Calculated properties

Crystal	Symmetry	Method	Remark	Theoretical energy gap [eV]	measured
CaLaMgSbO6	Pc, No. 7	r2SCANh	-	5.61	-
Ga3Te4	P-43m	r2SCAN+rVV10	-	0.00	-
In2TeS4	I4/m	HSE06	-	2.40	-
SbSeS5	P1	HSE06	-	2.38	-
Dy2GeO5	C2/c	HSE06	4f levels left out	5.78	-
Bi2OSe2	P4/nmm, No. 129	HSE06+D3	-	1.02	-
TiGe7O16	Immm	evGW0	-	4.96	-
Cd4ZnTe5	R3m, No. 160	DD-r2SCANH with spin-orbit coupling	-	1.56	Cd4ZnTe5 (alloy, F-43m): band gap 1.57 eV (300 K, optical transmission cut-on)
orthorhombic bismuth metasilicate	Cmc2_1, No. 36	PBE0	-	4.77	-
Y3ScO6	R-3	HSE06	-	6.26	-
Ag2Zn2Mo3O12	P1, No. 1	HSE06	-	3.87	-
CaGe(PO4)2	C2/c	r²SCAN	-	5.23	-
SrCa(O2)2	C2/m, No. 12	HSE06	-	4.90	-
Tb2V2O7	Fd-3m	HSE06	4f levels left out	2.00	-
ScRhGe	P-62m	r²SCAN	-	0.00	-
grossite calcium dialuminate	-	HSE06	-	5.83	-